BS (R3m): calculated and measured properties

Lattice constant c: calculated: r2SCAN+rVV10 20.62 Å | lab: 20.412 Å (rhombohedral, gamma-GaS type, hexagonal setting, powder X-ray diffraction)
Lattice constant a: calculated: r2SCAN+rVV10 3.034 Å | lab: 3.052 Å (rhombohedral, gamma-GaS type, hexagonal setting, powder X-ray diffraction)